Computed values

compound & symmetry & case & method & bulk modulus [GPa] & measured \\
\hline
LiBi$_3$ & P4/mmm & - & r2SCAN+rVV10 & 47 & - \\
ScAl(BO$_3$)$_2$ & R-3 & - & DFT-r2SCAN & 200 & - \\
Rb$_3$TlNd$_4$Te$_8$ & R-3m & - & r2SCAN+rVV10 & 31 & - \\
ordered Ga$_{0.75}$Al$_{0.25}$N & P6$_3$mc & - & DFT-r2SCAN & 201 & - \\
Cs$_2$Te$_2$Se & Cc & - & DFT-PBEsol & 14 & - \\
TiV2B2N & Pmmn & - & DFT-r2SCAN & 288 & - \\
MoAlP & Fdd2 & - & DFT-r2SCAN & 191 & - \\
Ba$_3$Ga$_2$Ge$_2$ & Immm & - & DFT-r2SCAN & 37 & - \\
Pt$_5$SiSb & P4/mmm & - & DFT-r2SCAN & 211 & - \\
CaCr$_2$O$_4$ & Fd-3m & - & r2SCAN+U & 171 & CaCr2O4 (Pnma): bulk modulus 183 GPa (295 K, synchrotron X-ray diffraction to 16.2 GPa) \\
SrLaZnTl & P-1 & - & DFT-r2SCAN & 30 & - \\
MgNbB4 & Pmmm & - & DFT-r2SCAN & 226 & - \\
FeRuSi$_2$ & Fm-3m & - & DFT-r2SCAN & 269 & - \\
Cd$_3$SeS$_2$ & I4/mmm & - & r2SCAN+rVV10 & 81 & - \\
LiAlH4 & Cmmm & - & DFT-r2SCAN & 39 & - \\
Cu$_4$CdZnO$_8$ & P2/c & - & DFT-r2SCAN & 149 & - \\
GaAl$_2$C & R-3m & - & DFT-r2SCAN & 111 & - \\
Cs$_2$AuIn$_3$Te$_6$ & C2/c & - & r2SCAN+rVV10 & 23 & - \\
B2 FeSi & - & - & DFT-r2SCAN & 271 & bulk modulus 225 GPa (powder, experimental equation of state to 67 GPa) \\
Li2TlAl & F-43m & - & DFT-r2SCAN & 41 & - \\
Fe2Pt2O7 & C2/c & - & r2SCAN+U & 232 & - \\
K$_2$LaSbS$_4$ & C2 & no spin & r2SCAN+rVV10 & 38 & - \\
CuZnAsO4 & R3 & - & r2SCAN+U & 93 & - \\
TaNbMn$_2$Co$_4$ & P4/mmm & - & DFT-r2SCAN & 196 & - \\